Mg<sub>4</sub>Ag<sub>3</sub>Au (space group Im-3m), Sn<sub>Mg</sub>, 1 in 16 by r²SCAN → lattice constant a 6.605 Å, mean distance from the doped site to its 8 nearest neighbours 2.923 Å, change in volume per atom 1.052 %
hexagonal-diamond germanium (space group P6<sub>3</sub>/mmc), (11-20) facet, 4.0 Å film, hydrogen-capped by HSEsol → ionization potential 5.9 eV
L12 Cu<sub>3</sub>Pt, (111) facet, 4.3 Å film by MACE-MPA-0 (machine-learned potential) → surface energy 1.3 J/m²
copper silver sulfide (space group Pnma), (010) facet, 4.0 Å film by GGA-PBEsol → ionization potential 5.4 eV
ε-Fe2N-type tungsten semicarbide, H<sub>i</sub> (q = 0), 27-atom cell, W-rich by GGA-PBEsol → defect formation energy 0.3 eV
Sn<sub>2</sub>GeSTe<sub>2</sub> (space group P3m1), V<sub>Sn</sub> (q = 0) (3-fold site), 24-atom cell, from the pure elements by revPBE (remark: doubtful: it includes the strain energy of another functional's geometry) → defect formation energy 0.7 eV
β-tantalum heminitride by PET-MAD-S 1.6 (machine-learned potential) → energy of formation -1.0 eV per atom [measured: formation enthalpy = -270.7 kJ/mol (298.15 K, combustion bomb calorimetry)]
PdAuSn<sub>8</sub> (space group C222), (010) facet, 5.8 Å film by revPBE → work function 4.0 eV